CsMnF₆ (R-3m, rhombohedral), on the lattice of CsReF6 | r²SCAN | magnetic moment per atom: 0.2 μB/atom
MnPt₂Cd (P4/mmm, tetragonal) | HSE06 | magnetic moment per atom: 0.0 μB/atom
Mn₄NiC₂As (P-6m2, hexagonal), +0.8% biaxial strain in the (11-20) plane | HSE06 | magnetic moment per atom: 1.4 μB/atom
Fe₄Ir₂GaGe (P-4m2, tetragonal) | optB86b-vdW | magnetic moment per atom: 1.2 μB/atom
Mn₂Fe₅Pt₃ (P2/m, monoclinic) | optPBE-vdW | magnetic moment per atom: 2.1 μB/atom
CsRb₂IrO₄ (I-4m2, tetragonal) | SCAN+rVV10 | magnetic moment per atom: 0.2 μB/atom
fct CoPt | rSCAN | magnetic moment per atom: 1.2 μB/atom; vs lab value: net moment = 1.2 μB/atom
FeZn2InN (P4/mmm) | HSE06 (remark: not the ground state) | magnetic moment per atom: 0.7 μB/atom